1. hexagonal ZrNiAuAl in P-6m2: r2SCAN+SOC density of states within about 0.4 eV of the Fermi level 0.420 states/eV per atom
2. SnGe5 in C2221, B substituting for Ge (site 2 of 4), 1 in 20: PBEsol (remark: doubtful: it relaxed to a cell whose proportions differ from the given one's by over 8%) density of states within about 0.4 eV of the Fermi level 0.164 states/eV per atom
3. monoclinic Hf4Pt3Au in Pm, Ni substitutional on Au (Ni_{Au}), on 1 of 4 sublattice sites: AM05 (remark: doubtful: it includes the strain energy of another functional's geometry) substitution energy 0.01 eV
4. monoclinic Au2CuSn3 in P21/m, Mn substitutional on Cu (Mn_{Cu}), on 1 of 4 sublattice sites: r2SCAN density of states within about 0.4 eV of the Fermi level 0.363 states/eV per atom, spin polarisation near the Fermi level -4.68 %, net spin moment of the cell 3.498 μB, largest spin moment on one atom 3.807 μB
5. orthorhombic K2AuCoO4 (010) surface in Amm2, 11.1 Å thick: PBEsol+U (remark: doubtful: it includes the strain energy of another functional's geometry) surface energy -0.28 J/m²
6. RhCoAl2 in Fm-3m, Fe substituting for Co, 1 in 8: PBEsol density of states within about 0.4 eV of the Fermi level 0.359 states/eV per atom
7. cubic W in Pm-3n, substitutional Sn atom (Sn_{W}) (14-fold site), on 1 of 32 sublattice sites: HSE06 substitution energy 1.98 eV
8. BaIrIn4 in Pmma: HSE06 volume 25.4 Å³ per atom; vs experimental value: volume 25.03 Å³/atom (273 K, diffraction)